Computed values

compound & space group & system & functional & remark & result & experimental value \\
\hline
CsGaS2-mC16 & C2/c & +2.4% biaxial strain in the (001) plane, other dimensions held & RPBE & - & E(ε) − E(0) 2.858 meV per atom; mean in-plane stress σ$_∥$ (positive = tensile) 0.462 GPa & - \\
AlHg & P$\bar{6}$m2 & - & PBEsol & without LO-TO splitting & top zone-centre optical mode 209 cm-1 & - \\
Pb$_2$TeS & Fmmm & 4 GPa & PBEsol & - & DOS near E$_F$ (about ±0.2 eV) 0.331 states/eV per atom & - \\
Al3SbP2 & Cc & - & MACE-MPA-0+D3(BJ) (machine-learned potential) & - & E$_f$ -0.38 eV per atom & - \\
CdHgZn2S4 & P3m1 & at 6 GPa & PBE & - & hole conductivity effective mass (directional harmonic mean) 0.351 mₑ & - \\
LaY5Al2O12 & Cm & - & mBJ & doubtful & hole conductivity effective mass (directional harmonic mean) 2.286 mₑ & - \\
Sb & - & free-standing 2D crystal & PBEsol & - & average distance from each atom to its closest neighbor 2.826 Å; thickness excluding van der Waals radii 2.802 Å; a-axis length 4.338 Å; cell parameter along the b axis 4.660 Å; average nearest-neighbor distance at the 3-coordinate Sb site 2.891 Å & - \\
BaCaTi$_2$O$_6$ & Amm2 & - & PET-OMAD-S (machine-learned potential) & - & cell volume per atom 12.1 Å^3/atom & - \\
TiO$_2$ & Pnma & biaxially strained by -1.5% in the (001) plane & GFN1-xTB (tight binding) & doubtful: it relaxed to a cell whose proportions differ from the given one's by over 8% & cell volume per atom 14.7 Å^3/atom & unstrained TiO2 (P42/mnm): volume = 10.39 Å³/atom (diffraction) \\
Sr$_2$HfTiO$_6$ & P4/mmm & uniaxially strained by +2.4% along [001] & MACE-MPA-0+D3(BJ) (machine-learned potential) & - & cell volume per atom 13.2 Å^3/atom & - \\
AgAlW2O8 & C2/c & - & PBE & - & calculated lowest direct band-gap energy E$_{dir}$ 1.899 eV & - \\
TaNbN$_2$ & Pmmn & - & WC & - & calculated band gap 0.00 eV & - \\